First-principles data

At the vdW-DF-cx level, a (010) slab of orthorhombic V<sub>5</sub>Cu in #65 (18.0-Å-thick slab) shows a computed band gap E<sub>g</sub> of 0.00 eV.
According to r2SCAN, orthorhombic Sc<sub>8</sub>C<sub>2</sub>Bi<sub>3</sub>Pb in #38 has a computed band gap E<sub>g</sub> of 0.00 eV.
According to HSE06, rhombohedral Lu<sub>2</sub>O<sub>3</sub> in #167 has a computed band gap E<sub>g</sub> of 5.86 eV. In experiments on Lu2O3 (cubic, Ia-3), the band gap is 5.8 eV.
At the HSEsol level, monoclinic Sc<sub>3</sub>Hf<sub>2</sub>ZrN<sub>6</sub> in #12 shows a computed band gap E<sub>g</sub> of 0.00 eV.
According to DD-r2SCANH, orthorhombic YAgTeS in #35 has a computed band gap E<sub>g</sub> of 1.26 eV.
According to r2SCAN, α-cristobalite GeO<sub>2</sub> in #92 has a computed band gap E<sub>g</sub> of 4.07 eV. Measurements on GeO2 (rutile, P42/mnm) find a band gap of 4.68 eV (10 K, optical absorption).
At the r2SCAN level, a (11-20) slab of hexagonal Mg<sub>5</sub>Zn in #187 (6.3-Å-thick slab) shows a computed band gap E<sub>g</sub> of 0.00 eV.
According to PBEsol, trigonal MnNiSe<sub>2</sub> in #164 has a computed band gap E<sub>g</sub> of 0.00 eV.
At the HSE06 level, a (11-20) slab of rhombohedral YAgOSe in #166 (3.9-Å-thick slab) shows a computed band gap E<sub>g</sub> of 2.30 eV.
At the r2SCAN level, monoclinic Fe<sub>2</sub>Co<sub>3</sub>Ni<sub>2</sub> in #12 shows a computed band gap E<sub>g</sub> of 0.00 eV.
According to r2SCAN, orthorhombic LaScO<sub>2</sub>S in #63 has a computed band gap E<sub>g</sub> of 2.94 eV.
According to HSE06, the (100) surface of GaAl4N5 in I-4 (3.5 Å film) has a computed band gap E<sub>g</sub> of 1.61 eV.
At the vdW-DF3-opt2 level, a (10-10) slab of hexagonal Cu<sub>5</sub>Al in #189 (7.6-Å-thick slab) shows a computed band gap E<sub>g</sub> of 0.00 eV.
At the r2SCAN level, MgPd7Sb2As2 in C2/m shows a computed band gap E<sub>g</sub> of 0.00 eV.
According to HSE12s, the (100) surface of Y2Rh2Zn in C2/c (9.5 Å film) has a computed band gap E<sub>g</sub> of 0.00 eV.
According to HSE06, a (001) slab of orthorhombic Ta<sub>5</sub>Ru<sub>6</sub>Cu in #71 (19.7-Å-thick slab) has a computed band gap E<sub>g</sub> of 0.00 eV.